First-principles data

TM gives 8H-zinc(II) sulfide (P63mc) a calculated band-gap energy of 2.28 eV. Experiment gives it a band gap of 3.83 eV (8H).

MACE-MPA-0+D3(BJ) (machine-learned potential) predicts that Cd2Mg5Se7 (R3m) has a lowest Γ-point phonon frequency excluding acoustic modes (imaginary reported as negative) of 20.70 cm^-1.

PBEsol gives tetragonal NbBiO5 (P4/n) (remark: doubtful: the gap is so narrow that the bands may be inverted) a hole effective mass m_h* harmonically averaged over directions of 2.880 m₀.

SG4 gives rhombohedral SrThBr6 (R-3) (remark: without LO-TO splitting) a maximum zone-center phonon frequency (no LO-TO splitting) of 186 cm^-1.

rev-vdW-DF2 gives monoclinic Cs3RbPd2Te4 (C2) (under 4 GPa) a cell volume per atom of 33.5 Å³ per atom.

PBEsol predicts that SrCoSi (P4/nmm) has a second-order elastic constant C33 of 37.84 GPa, a second-order elastic constant C44 of 21.77 GPa, a ħω_p (directional average) of 3.374 eV, a ħω_p,ab of 3.178 eV, a bare c-axis plasma frequency ω_p,c of 3.735 eV and a directionally averaged resistivity–mean free path product of 18.93 10⁻¹⁶ Ω m².

HSE06 predicts that cubic V3In (Pm-3n) (under 6 GPa) has a calculated band-gap energy of 0.00 eV. When V3In (A15, Pm-3n) at ambient pressure is measured, the band gap is 0 eV (a metal, no gap).

HSE06 gives rhombohedral lanthanum fluoroselenide (R-3m) a calculated minimum direct band gap of 3.414 eV. Experimentally, LaSeF (P4/nmm) has a band gap of 2.2 eV.

DD-r²SCANH predicts that cubic ordered Mg0.75Zn0.25O (P-43m) has a calculated minimum direct band gap of 5.958 eV.

SG4 gives B2 PdAl (Pm-3m) (+2.4% biaxial strain in the (001) plane) (remark: doubtful: the k-mesh, or the interpolation on it, may be too coarse; without LO-TO splitting) a maximum zone-center phonon frequency (no LO-TO splitting) of 235 cm^-1.

GFN1-xTB (tight binding) predicts that orthorhombic GaAl2BAs4 (Amm2) has a lowest Γ-point phonon frequency excluding acoustic modes (imaginary reported as negative) of 16.28 cm^-1.

HISS gives Y4Cu3AgSn2 (Cm) an electronic density of states near the Fermi level (within about 0.4 eV) of 0.527 states/eV per atom.

r²SCAN+rVV10 predicts that SnTe (P63mc) (remark: without LO-TO splitting) has a maximum zone-center phonon frequency (no LO-TO splitting) of 173 cm^-1.

SevenNet-l3i5 (machine-learned potential) predicts that CuAl2Si (P63/mmc) (remark: doubtful: it relaxed to a cell whose proportions differ from the given one's by over 8%) has a lowest Γ-point phonon frequency excluding acoustic modes (imaginary reported as negative) of -110.5 cm^-1.

HSE06 gives trigonal dimagnesium silicate (P-3m1) (+3.6% [11-20] uniaxial strain) a calculated minimum direct band gap of 6.546 eV. Measurements on unstrained Mg2SiO4 (forsterite, Pnma) find a band gap of 8.4 eV (single crystal).

PET-OMat-S (machine-learned potential) gives orthorhombic AgTlTe (Pnma) a cell volume per atom of 29.0 Å³ per atom. Measurements on it find a volume of 27.44 Å³/atom (diffraction).

PBEsol predicts that BaSi6N8O (Imm2) (at 9 GPa) has a calculated band-gap energy of 4.35 eV.

PBEsol gives Bi4S5Te (C2/m) a G_Hill of 14.15 GPa, a Young's modulus (Voigt–Reuss–Hill average) of 35.06 GPa, a Poisson's ratio (Voigt–Reuss–Hill average) of 0.239, a polycrystalline longitudinal elastic wave velocity v_l of 2.577 km s⁻¹ and a transverse acoustic velocity v_T in polycrystalline form of 1.509 km s⁻¹.

r²SCAN predicts that LuTaSe4 (P2/c) (-3% uniaxial strain along [010]) (remark: without LO-TO splitting) has a maximum zone-center phonon frequency (no LO-TO splitting) of 270 cm^-1.

r²SCAN gives In4GaAl3P8 (P-4m2) a cell volume per atom of 22.9 Å³ per atom.

HLE16 predicts that trigonal GaSnO3 (P-31m) has a hole effective mass m_h* harmonically averaged over directions of 0.833 m₀.

PET-OMat-S (machine-learned potential) predicts that orthorhombic Mo2InGaO8 (Imm2) has a G_Hill of 77.57 GPa, a Young's modulus (Voigt–Reuss–Hill average) of 203.9 GPa, a highest Γ-point phonon frequency of the simulation cell of 759.0 cm^-1, a mixing energy relative to MoGaO4 and MoInO4 in the I41md structure of 11.75 meV atom⁻¹, a Poisson's ratio (Voigt–Reuss–Hill average) of 0.315 and a polycrystalline longitudinal elastic wave velocity v_l of 6.939 km s⁻¹.

PET-OMat-S (machine-learned potential) gives tetragonal Cs2HgSe2 (I4/mmm) a cell volume per atom of 49.9 Å³ per atom. In experiments on Cs2HgSe2 (Pbam), the volume is 39.83 Å³/atom (100 K, diffraction).

LDA gives MgCd2ZnTe4 (Amm2) a cell volume per atom of 31.4 Å³ per atom.